Simulation summary

With rVV10, we obtain for CdSnSe₂Te (space group R3m, rhombohedral) a density of 6.200 g/cc, a ⟨d_NN⟩ of 2.882 Å, an a of 4.213 Å, a cell length c of 27.00 Å and an average of the 3 shortest interatomic distances from the Cd site of 2.726 Å.
Calculations on NaOs₂O₆ (space group Fd3̄m, cubic) with DFT-PBEsol yield a density of 6.544 g/cc, a ⟨d_NN⟩ of 2.030 Å, an a of 10.05 Å and an average of the 6 shortest interatomic distances from the Na site of 3.105 Å.
Calculations on HfSnO₄ (space group Pmmn, orthorhombic) with DFT-PBE yield a density of 8.556 g/cc, a ⟨d_NN⟩ of 2.053 Å, an a of 3.577 Å, a lattice parameter b of 3.626 Å, a cell length c of 10.81 Å and an average of the 4 shortest interatomic distances from the Sn site of 2.060 Å.
With DFT-PBE, we obtain for Pb₂TiVO₆ (space group P4/mmm, tetragonal) a density of 8.264 g/cc, a ⟨d_NN⟩ of 2.127 Å, an a of 3.929 Å, a cell length c of 7.931 Å and an average of the 6 shortest interatomic distances from the V site of 1.965 Å.
Calculations on MnFeCoSi (space group F4̄3m, cubic) with DFT (LDA) yield a density of 7.960 g/cc, a ⟨d_NN⟩ of 2.375 Å, an a of 5.485 Å and an average of the 8 shortest interatomic distances from the Mn site of 2.375 Å. When it is measured, a = 5.658 Å (polycrystal, 295 K, X-ray diffraction).
With DFT-PBE, we obtain for SnGe3Te4 (space group Cmmm) a density of 6.159 g/cc, a ⟨d_NN⟩ of 3.020 Å, an a of 8.651 Å, a lattice parameter b of 12.23 Å, a cell length c of 4.318 Å and an average of the 6 shortest interatomic distances from the Te site of 3.057 Å.
Calculations on Hf₂ZrC₃ (space group I4/mmm, tetragonal) with DFT-r2SCAN yield a density of 10.56 g/cc, a ⟨d_NN⟩ of 2.318 Å, an a of 3.298 Å, a cell length c of 13.99 Å and an average of the 6 shortest interatomic distances from the Zr site of 2.337 Å.
Calculations on MgZn₂S₃ (space group Cm, monoclinic) (Cm ordering) with DFT (LDA) yield a density of 3.528 g/cc, a ⟨d_NN⟩ of 2.315 Å, an a of 6.611 Å, a lattice parameter b of 11.46 Å, a cell length c of 6.622 Å and an angle between the a and c axes of the conventional cell of 109.4 deg.
Calculations on GeHfO₃ (space group Pm3̄m, cubic) with DFT-PBEsol yield a density of 7.355 g/cc, a ⟨d_NN⟩ of 2.205 Å, an a of 4.072 Å and an average of the 6 shortest interatomic distances from the Hf site of 2.036 Å.
With DFT-PBE, we obtain for SrGaGeH (space group P3m1, trigonal) a density of 4.834 g/cc, an a of 4.265 Å, a cell length c of 5.037 Å and an average of the 3 shortest interatomic distances from the Sr site of 2.499 Å.
Calculations on Fe₃Co₂Mn (space group P4/mmm, tetragonal) with DFT-PBEsol yield a density of 8.649 g/cc, a ⟨d_NN⟩ of 2.414 Å, an a of 2.782 Å, a cell length c of 8.442 Å and an average of the 14 shortest interatomic distances from the Mn site of 2.575 Å.
With rev-vdW-DF2, we obtain for WVS₄ (space group P6̄m2, hexagonal) a density of 5.736 g/cc, a ⟨d_NN⟩ of 2.383 Å, an a of 3.166 Å, a cell length c of 12.11 Å and an average of the 6 shortest interatomic distances from the V site of 2.353 Å.
With DFT-PBE, we obtain for NdFe₂Sb₂ (space group I4/mmm, tetragonal) a density of 7.662 g/cc, a ⟨d_NN⟩ of 2.766 Å, an a of 3.807 Å, a cell length c of 14.94 Å and an average of the 8 shortest interatomic distances from the Nd site of 3.305 Å.
Calculations on Si5Ge3 (space group P-43m) (-1.5% uniaxial strain along [110]) with DFT-PBEsol yield a density of 3.556 g/cc, a ⟨d_NN⟩ of 2.370 Å, a shortest Ge–X distance (X in the first shell) of 2.390 Å, a longest Ge–X distance (X = first-shell neighbor) of 2.401 Å and a mean strain normal to the load axis of 0.317 %.
With DFT-PBE, we obtain for Mo₂ZrN₃ (space group P3̄m1, trigonal) a density of 8.418 g/cc, a ⟨d_NN⟩ of 2.173 Å, an a of 2.996 Å and an average of the 6 shortest interatomic distances from the Mo site of 2.180 Å.
With DFT-PBE, we obtain for Sn₂GeC (space group Pmm2, orthorhombic) a density of 6.067 g/cc, a ⟨d_NN⟩ of 2.263 Å, an a of 3.328 Å, a lattice parameter b of 4.336 Å, a cell length c of 6.108 Å and an average of the 4 shortest interatomic distances from the C site of 2.174 Å.